First-principles data

crystal & symmetry & system & theory & result & measured \\
\hline
Li$_{3}$Mg$_{3}$Ag$_{2}$ & #38 & (001) in-plane biaxial strain of +1% & PET-OMat-S (machine-learned potential) & strain energy E$_{s}$ 0.521 meV per atom; average in-plane normal stress (+ tensile, − compressive) 0.472 GPa & - \\
BP & #187 & (0001) in-plane biaxial strain of +2% & HSE06@PBE & computed minimum vertical band gap 1.321 eV & BP (F-43m): smallest direct gap = 4.25 eV (film, photo- and electroreflectance) \\